Simulation summary

We ran HSEsol+SOC on Fr2ZnCdAs2 (P-6m2) (+1.5% biaxial strain in the (0001) plane, other dimensions held) (remark: doubtful: the gap is so narrow that the bands may be crossed or inverted) and found that its calculated min. direct gap is 0.020 eV.

We ran revTPSS on SrGe2Se3 (Immm) and found that its calculated min. direct gap is 1.067 eV.

When HfSi5N8 (I-4) (+3% biaxial strain in the (001) plane, other dimensions held) is calculated with HSE, the calculated min. direct gap is 4.466 eV, the E_strained − E_unstrained is 31.49 meV per atom and the ⟨σ_∥⟩ (tension positive) is 15.55 GPa.

When C16H11BrO (P21/c) (at 0.5 GPa) is calculated with r2SCAN+D3(BJ), the calculated min. direct gap is 1.999 eV.

We ran HLE17 on WO2F2 (Cmcm) and found that its calculated min. direct gap is 3.809 eV.

We ran AM05 on FeSi2 (Cmce) (+3% biaxial strain in the (100) plane, other dimensions held) and found that its calculated min. direct gap is 0.678 eV. Experiment gives unstrained FeSi2 (Cmce) a smallest direct gap of 0.83 eV.

When Ag6Ge2O7 (P21) (-2% uniaxial strain along [001]) is calculated with HSE, the calculated min. direct gap is 1.409 eV, the E_strained − E_unstrained is 0.534 meV per atom and the axial stress under uniaxial loading (tensile positive) is -0.546 GPa.

We ran HSE on Ga4Al2AsSb5 (C2) (+0.5% biaxial strain in the (001) plane) and found that its calculated min. direct gap is 1.071 eV, its orientationally averaged effective hole mass (harmonic average) is 0.138 m_e, its E_strained − E_unstrained is 0.420 meV per atom and its ⟨σ_∥⟩ (tension positive) is 0.553 GPa.

We ran HSE06+D3 on AlAsSiS (P3m1) and found that its calculated min. direct gap is 2.866 eV, its orientationally averaged effective hole mass (harmonic average) is 0.542 m_e and its median optical excitation energy is 5.870 eV.

We ran HSE on Ag2PbSSe2 (Cmc21) (remark: doubtful: the gap is so narrow that the bands may be crossed or inverted) and found that its calculated min. direct gap is 0.103 eV.

We ran HSE on Mg3BN3 (P4/mmm) (+1.5% biaxial strain in the (100) plane, other dimensions held) and found that its calculated min. direct gap is 1.543 eV, its E_strained − E_unstrained is 4.788 meV per atom and its ⟨σ_∥⟩ (tension positive) is 4.940 GPa.

We ran HSE06@PBE on LaYAl2O6 (Imm2) (at 12 GPa) and found that its calculated min. direct gap is 5.966 eV.

When α-PbO2-type SnO2 (Pbcn) (-1.2% uniaxial strain along [001]) is calculated with HSEsol, the calculated min. direct gap is 3.133 eV and the median optical excitation energy is 10.95 eV. When SnO2 (Pbcn) is measured, the band gap is 3.74 eV (film, optical transmission).

We ran LDA on C13H10N4Te5 (C2) (+0.75% biaxial strain in the (010) plane) and found that its calculated min. direct gap is 1.200 eV.

We ran r²SCAN on In3AlGaP2As3 (Pm) (-2.4% uniaxial strain along [001], other dimensions held) and found that its calculated min. direct gap is 0.825 eV.

When NaAlSiTe4 (I-4) is calculated with vdW-DF-C09, the calculated min. direct gap is 1.670 eV.